Computed values

1. Cs4GeP4Se12 in Pca21, structure relaxed with r2SCAN+rVV10: HLE17 computed least direct gap 1.39 eV
2. GaTi2 in P63/mmc: HSE06+D3 net moment 0.27 μB/atom
3. In3Ce in Pm-3m: PBE spin moment of Ce 0.79 μB; vs expt.: ordered moment = 0.65 μB (AuCu3 type, for Ce)
4. chalcopyrite copper gallium telluride in I-42d: B3LYP energy of formation -0.45 eV/atom; vs expt.: formation enthalpy = -168.2 kJ/mol
5. yttrium tritelluride (YTe3) in Cmcm: vdW-DF3-opt2 lattice constant a 4.315 Å, lattice constant b 25.532 Å, lattice constant c 4.323 Å
6. cattierite (cobalt disulfide): PBE lattice constant a 5.507 Å; vs expt.: a = 5.523 Å (pyrite)
7. InRbS2 in C2/c: r2SCAN+D3 volume 29.5 Å³/atom; vs expt.: volume = 29.33 Å³/atom (diffraction)
8. potassium triborate (KB3O5) in P21/c: LAK volume 11.9 Å³/atom
9. barium orthovanadate (Ba3V2O8) in R-3m: AM05 volume 15.7 Å³/atom; vs expt.: volume = 15.79 Å³/atom (diffraction)
10. bütschliite K2CaC2O6: LAK energy of formation -2.21 eV/atom
11. Sn2P2S6 in Pc: PBE0 (remark: it relaxed far from the starting structure) energy of formation -0.39 eV/atom
12. CaCl2-type calcium bromide: HSE06 volume 33.7 Å³/atom; vs expt.: volume = 32.74 Å³/atom (diffraction)
13. columbite nickel niobate: B3LYP net moment 0.22 μB/atom
14. PtAs2 in Pa-3: r2SCAN+rVV10, corrected for spin-orbit coupling computed least direct gap 1.12 eV
15. rhombohedral bismuth ferrite: r2SCAN+rVV10 cohesive energy 4.75 eV per atom
16. D03 trimanganese silicide: AM05 spin moment of Mn 1.90 μB; vs expt.: ordered moment = 1.72 μB (single crystal, for Mn, single-crystal neutron diffraction)
17. lanthanum zirconate (La2Zr2O7) in Fd-3m: revPBE bulk modulus 149 GPa; vs expt.: bulk modulus = 171 GPa (pyrochlore, 298 K, value for fully dense material, ultrasonic pulse-echo)
18. Tb3Fe5O12 in Ia-3d: r2SCANh energy of formation -2.65 eV/atom
19. 1T-titanium ditelluride in P-3m1: r2SCAN+rVV10 net moment 0.00 μB/atom
20. rhombohedral perovskite cesium germanium bromide, structure relaxed with r2SCAN+rVV10: LC-ωPBE computed band gap 5.70 eV
21. marcasite-type FeSe2 in Pnnm: r2SCAN0 elastic constant C33 203 GPa, elastic constant C44 75.7 GPa, elastic constant C66 115 GPa
22. cubic potassium zinc fluoride: r2SCAN+D4 lattice constant a 4.038 Å; vs expt.: a = 4.058 Å (cubic perovskite)
23. sodium indate (NaInO2) in R-3m: r2SCAN cohesive energy 4.17 eV per atom
24. karrooite (MgTi2O5) in Cmcm, on the r2SCAN structure: AFQMC, under hydrostatic pressure (remark: in a supercell of 16 atoms, carried to the infinite crystal by the RPA) bulk modulus 182 GPa; vs expt.: bulk modulus = 165 GPa (karrooite, pseudobrookite type, ordered cations, isothermal, K' fixed at 4, high-pressure X-ray diffraction)